| compound | space group | case | expt. | functional | volume [Å³ per atom] |
|---|---|---|---|---|---|
| BaMgAu2Zn2 | C2/m | - | - | r2SCAN meta-GGA | 22.5 |
| Ta2SiC | R-3m | - | - | r2SCAN+D3(BJ) | 13.8 |
| LaLi4In | Cmmm | - | - | r2SCAN+SOC | 22.7 |
| ordered Ag2Te0.25Se0.75 | P1 | - | - | DFT (PBEsol) | 19.8 |
| ordered Ba0.75Sr0.25HfO3 | Amm2 | under biaxial strain of +2.4% in the (001) plane | - | r2SCAN meta-GGA | 14.9 |
| 1T-SnSe2 | - | at 4 GPa | SnSe2 (P-3m1) at ambient pressure: volume = 25.74 Å³/atom (diffraction) | rVV10 | 24.7 |
| InTaO4 | C2/m | +1.5% uniaxial strain parallel to [010] | unstrained InTaO4 (P2/c): volume = 11.98 Å³/atom (diffraction) | HSE06 hybrid DFT | 14.3 |
| Sr2CuInO3S | P4/nmm | under biaxial strain of +1.6% in the (001) plane | - | DFT (PBEsol) | 16.2 |
| K2CaSnO4 | P2/m | - | - | MACE-MPA-0+D3(BJ) (machine-learned potential) | 15.0 |
| TiSnO4 | I4_1md | - | - | TM | 11.4 |
| TaTiSn2C4 | P3m1 | - | - | r2SCAN meta-GGA | 14.9 |
| Ru4PtAl5 | P4/mmm | - | - | HSE06 hybrid DFT | 13.3 |